Calculated properties

crystal & space group & case & method & remark & result & experiment \\
\hline
CaSnS2 & P4/mmm, #123 & - & WC+SOC & doubtful: the gap is so narrow that the bands may be crossed or inverted & calculated lowest direct band-gap energy E_dir 0.170 eV & - \\
BaPt3P & P4mm, #99 & - & HSE06 & doubtful: it relaxed to a cell whose proportions differ from the given one's by over 8% & volume per atom 19.6 Å³/atom & - \\
VRu2Zn & P4/mmm, #123 & - & PBEsol & - & resistivity ρ at 300 K 31.3 uOhm cm & - \\
Rb2TeO2F4 & I4/m & -2.4% uniaxial strain along [001] & LDA & - & energy relative to the unstrained structure 1.994 meV per atom; uniaxial stress (tension positive) -0.490 GPa & - \\
Ir6Zn3Al2Ga & Immm, #71 & [001]–[010] shear strain: +2.4% & SevenNet-l3i5 (machine-learned potential) & - & frequency of the lowest Γ-point optical mode (negative values denote imaginary frequencies) 78.50 cm⁻¹ & - \\
Te & Cmmm, #65 & - & r2SCAN+D3(BJ) & doubtful: the cell's symmetry or starting geometry may have kept it from a lower structure & volume per atom 31.7 Å³/atom & Te (P3121): volume 33.99 Å³/atom (diffraction) \\
Sn5SSe2Te2 & R3m & on the lattice of Pb5SSe2Te2 & MACE-MPA-0 (machine-learned potential) & - & frequency of the lowest Γ-point optical mode (negative values denote imaginary frequencies) 15.67 cm⁻¹ & - \\
Na2TaBiO6 & R3, #146 & (10-10)-plane biaxial strain: +0.8% & PBEsol & - & volume per atom 12.6 Å³/atom & - \\
SiSn & P-4m2, #115 & - & PBEsol & - & frequency of the lowest Γ-point optical mode (negative values denote imaginary frequencies) 38.89 cm⁻¹; κl,avg (300 K) 12.34 W/m·K; in-plane (⊥ c) lattice thermal conductivity at 300 K 15.04 W/m·K; isotopically pure lattice thermal conductivity κ_pure at 300 K, averaged over x, y and z 13.18 W/m·K & - \\
FeCo2PdN & P4/mmm, #123 & [110]–[001] shear strain: +2.25% & optB86b-vdW & - & magnetic moment per atom 1.20 Bohr magnetons per atom & - \\
PtPdSe4 & P21/c & +3% biaxial strain in the (001) plane & r2SCAN+rVV10 & - & volume per atom 22.6 Å³/atom & - \\
ZrNb2Mn & Immm, #71 & - & r2SCAN+rVV10 & - & average DOS within approximately ±0.2 eV of the Fermi level 0.723 states/eV per atom; average vF 4.293 10⁵ m/s & - \\